Simulation summary

We ran PBEsol+SOC on Mg6MnAs2 [P-62m] (-1.5% uniaxial strain along [0001]) and found that its total magnetic moment per atom is 0.40 μB/atom.
When rhombohedral VWHf<sub>2</sub>C<sub>4</sub> [R-3m, no. 166] is calculated with MACE-MPA-0 (machine-learned potential), the wavenumber of the lowest-lying optical phonon at the Brillouin zone centre (negative if imaginary) is 73.16 cm⁻¹.
We ran r2SCAN on triclinic Al<sub>3</sub>AuO<sub>6</sub> [P-1, no. 2] and found that its atomic volume is 10.0 A^3/atom.
We ran PBEsol on hexagonal SrAg<sub>2</sub> [P6/mmm, no. 191] and found that its E<sub>f</sub> is -0.25 eV atom⁻¹.
We ran r2SCAN on Li4HF3 [Pm-3m] and found that its atomic volume is 7.9 A^3/atom.
We ran PBEsol on monoclinic RuGe [C2/m, no. 12] (at the lattice parameters of CoGe) and found that its N(E) within ~0.2 eV of E<sub>F</sub> is 0.720 states/eV per atom.
We ran PET-OMat-S (machine-learned potential) on trigonal Mn<sub>2</sub>Rh<sub>3</sub>Sb [P-3m1, no. 164] and found that its bulk modulus B<sub>0</sub> is 168 GPa.
When tetragonal Cs<sub>2</sub>SnCl<sub>5</sub>Br [I4mm, no. 107] is calculated with PBEsol, the conduction-band effective mass is 0.50 m_0.
We ran LDA on tetragonal UAsSe [I4/mmm, no. 139] and found that its atomic volume is 20.3 A^3/atom. In experiments on UAsSe (P4/nmm), the volume is 22.11 Å³/atom (diffraction).
When triclinic C<sub>4</sub>H<sub>10</sub>S [P1, no. 1] is calculated with LDA, the directionally averaged hole effective mass (harmonic mean) is 3.591 m_0.
We ran HSE06 on NiAs-type ScTe [P63/mmc] (-1.6% uniaxial strain along [11-20]) and found that its calculated band gap is 0.00 eV.
When Zr2Ti4TaMoGe4 [I4mm] is calculated with optB88-vdW, the N(E) within ~0.4 eV of E<sub>F</sub> is 0.717 states/eV per atom.
We ran MACE-MPA-0 (machine-learned potential) on monoclinic Ta<sub>5</sub>Mn<sub>2</sub> [C2/m, no. 12] and found that its Voigt–Reuss–Hill shear modulus is 82.68 GPa, its isotropic Young's modulus in the Voigt–Reuss–Hill (VRH) scheme is 223.2 GPa, its Poisson's ratio (Voigt–Reuss–Hill average) is 0.350, its longitudinal wave velocity of the polycrystalline aggregate is 4.872 km s⁻¹, its v<sub>t</sub> (polycrystal) is 2.341 km s⁻¹ and its Debye temperature from elastic wave velocities is 311.3 K.
We ran PET-OMat-S (machine-learned potential) on rhombohedral Sc<sub>2</sub>Al<sub>2</sub>GaN<sub>5</sub> [R-3m, no. 166] (remark: without LO-TO splitting) and found that its highest Γ-point phonon frequency is 738 cm⁻¹.
When Zn2BeCd3Se6 [P3m1] is calculated with PET-MAD-S 1.6 (machine-learned potential), the wavenumber of the lowest-lying optical phonon at the Brillouin zone centre (negative if imaginary) is 23.24 cm⁻¹.
When tetragonal MnGe<sub>2</sub> [P4/mmm, no. 123] (AFM, alternating (100) planes) is calculated with PBEsol, the N(E) within ~0.4 eV of E<sub>F</sub> is 0.818 states/eV per atom, the largest on-site spin moment is 0.000 μB and the energy referenced to the solution from a ferromagnetic initial guess is 23.40 meV per Mn atom.
When SrCd2YTe4 [Imma] (Imma order with 62% unlike pairs) is calculated with r2SCAN+D3(BJ)-ATM+SOC (remark: doubtful: it includes the strain energy of another functional's geometry), the E<sub>f</sub> is -1.07 eV atom⁻¹.
When TlInSe [C2/m] (+0.5% biaxial strain in the (001) plane) is calculated with r2SCAN, the longest center-to-vertex distance in the Tl coordination polyhedron is 3.460 Å.
We ran HSE06 on monoclinic PbSn<sub>2</sub>ZnTe<sub>4</sub> [P2/m, no. 10] and found that its N(E) within ~0.2 eV of E<sub>F</sub> is 0.101 states/eV per atom.
We ran r2SCAN on rhombohedral KInSe<sub>2</sub> [R-3m, no. 166] (at the lattice parameters of AgInSe<sub>2</sub>) and found that its calculated band gap is 2.17 eV. When KInSe2 (C2/c) is measured, the band gap is 2.71 eV (film, UV/visible spectroscopy).
We ran HSE06@PBE on orthorhombic RbCNS [Pbcm, no. 57] and found that its calculated min. direct gap is 5.273 eV.
When monoclinic CrZr<sub>2</sub>NbN<sub>4</sub> [C2/m, no. 12] is calculated with r2SCAN, the total magnetic moment per atom is 0.32 μB/atom.
We ran PET-OMat-S (machine-learned potential) on trigonal La<sub>9</sub>Ni<sub>2</sub>Sn<sub>3</sub> [P-3m1, no. 164] (remark: without LO-TO splitting) and found that its highest Γ-point phonon frequency is 177 cm⁻¹.
When orthorhombic MoW<sub>2</sub>Ge [Ama2, no. 40] (at the lattice parameters of MoCr<sub>2</sub>Ge) is calculated with PBEsol, the N(E) within ~0.2 eV of E<sub>F</sub> is 0.383 states/eV per atom.